formula, symmetry, system, lab value, theory, remark, result
cobalt metatitanate, "R-3, no. 148", -, volume 10.27 Å³/atom (diffraction), PBEsol, -, atomic volume 9.9 Å3/atom
SnSiO4 (010) surface, "Cmmm, no. 65", slab thickness = 12.9 Å, -, r²SCAN, -, ionisation energy 7.56 eV
6R-PbI2, R-3m, "sheet, 4 layers", "PbI2 (P63mc): optical gap 2.58 eV (nanostructure, 3 layers, 3 nm, 4 K, exciton photoluminescence peak wavelength)", HSE06, -, calculated band gap 3.02 eV
In3Ga5N8, P3m1, "neutral In-on-Ga antisite (site 5 of 5), 48-atom cell, from the pure elements", -, WC, doubtful: it includes the strain energy of another functional's geometry, formation energy 1.08 eV
ZrGe, Fm-3m, "(001) surface, 16.2 Å film", -, PBEsol, -, electron work function 4.37 eV
Zn2SnSiO6, R3, "Cu substituting for Zn (6-fold site), 1 in 8", -, PBE, -, total magnetization of the cell 0.999 μ_B; max. atomic spin moment m_s 0.623 μ_B
WMoTe4, Pmma, "sheet, 1 layer", -, rVV10, -, electron affinity (EA) 3.90 eV
Hf2TiC3 (110) surface, "I4/mmm, no. 139", slab thickness = 9.1 Å, -, r²SCAN, -, calculated band gap 0.00 eV
GeSiO4 (001) surface, "P21/c, no. 14", slab thickness = 9.4 Å, -, PBE+D3, -, ionisation energy 7.14 eV
TiGeSi (100) surface, "Fdd2, no. 43", slab thickness = 3.7 Å, -, MACE-MPA-0 (machine-learned potential), -, γ_surf 1.54 J/m²
hafnium titanate (100) surface, "C2, no. 5", slab thickness = 9.7 Å, -, PBEsol, -, ionisation energy 7.66 eV
YAgIn, I4mm, "(110) surface, 4.9 Å film", -, PBE, -, γ_surf 0.70 J/m²
In2GaAlO6, "P1, no. 1", "Ga_In^0 center (4-fold site), 30-atom supercell, referenced to the pure elements", -, r²SCAN+rVV10, doubtful: it includes the strain energy of another functional's geometry, formation energy -1.24 eV
FeCoNi2, Pmm2, -, -, r²SCAN, -, net magnetic moment μ 1.51 μ_B/atom
CdI2-type tin(IV) selenide, -, "2D slab, 5-layer-thick film", SnSe2 (P-3m1): electron affinity 5.18 eV (n-type), LDA, -, electron affinity (EA) 5.48 eV
GaAlO3, "Cm, no. 8", -, -, MACE-MPA-0 (machine-learned potential), -, atomic volume 10.3 Å3/atom
B33 ZrNi, Cmcm, "(001) surface, 8.1 Å film", -, PBE, -, electron work function 3.88 eV
GaAl3N4, C222, "neutral Ga vacancy, under -2.4% of biaxial strain in the (110) plane ({100} on the underlying cubic axes), 32-atom cell, from the pure elements", -, PBEsol, -, formation energy 7.61 eV
Pb2SeS, "C2/m, no. 12", -, -, PBEsol, -, a 7.353 Å; lattice parameter b 4.246 Å; lattice parameter c 7.353 Å; D_calc 8.063 g/cc; mean nearest-neighbor separation 2.983 Å; average bond length from Se to its 6 closest atoms 3.042 Å
CuAl2S4, -, "v_S^0 center (next to 3 Cu) in a sheet, supercell of 28 atoms", -, PBE+D3, doubtful, electron work function 6.24 eV
TaNbN2, "P-6m2, no. 187", -, -, LDA, without LO-TO splitting, ω_max(Γ) 632 1/cm
TiMoN2 (10-10) surface, "P-3m1, no. 164", slab thickness = 7.4 Å, -, PBEsol, -, electron work function 4.31 eV
Li2ClBr, "P4/mmm, no. 123", "Mg_Li center (next to 2 Br and 4 Cl), on 1 of 16 sublattice sites", -, PBE, -, total magnetization of the cell 0.998 μ_B; max. atomic spin moment m_s 0.193 μ_B
B2 IrAl, Pm-3m, -, -, PBEsol, doubtful, density of states N(E) averaged over approximately E_F ± 0.4 eV 0.253 states/eV per atom
TiVO4 (010) surface, "Cmmm, no. 65", slab thickness = 13.1 Å, -, r²SCAN, doubtful: it includes the strain energy of another functional's geometry, γ_surf 0.38 J/m²
ZrTiO4, I-4m2, -, "ZrTiO4 (alloy, Pbcn): band gap 3.65 eV (diffuse reflectance at room temperature)", revPBE, -, calculated largest eigenvalue gap in the neighborhood of the Fermi level 2.234 eV; calculated HOMO-LUMO gap 2.234 eV
ZrMoIr2Si2 (100) surface, "Pmn21, no. 31", slab thickness = 7.6 Å, -, r²SCAN, -, γ_surf 2.72 J/m²
antimony(III) sulfide, "Pnma, no. 62", "2D slab, 1-layer", -, PBE0@PBE, -, ionisation energy 6.07 eV
AlB2-type yttrium diboride, -, "O_i^0 center, supercell of 24 atoms, under yttrium-rich conditions", -, PBEsol, -, formation energy -2.28 eV
NbSn2S6, "P-3m1, no. 164", "Se_S center (site 1 of 3), on 1 of 24 sublattice sites", -, r²SCAN, -, density of states N(E) averaged over approximately E_F ± 0.4 eV 0.249 states/eV per atom
orthorhombic KCNS (010) surface, -, slab thickness = 16.4 Å, -, MACE-MPA-0 (machine-learned potential), -, γ_surf 0.20 J/m²
NaLiTaNbO6, R3, -, -, PBEsol, -, D_calc 5.870 g/cc; mean nearest-neighbor separation 1.975 Å; a 5.336 Å; lattice parameter c 13.76 Å; average bond length from Li to its 6 closest atoms 2.215 Å; average bond length from Na to its 6 closest atoms 2.414 Å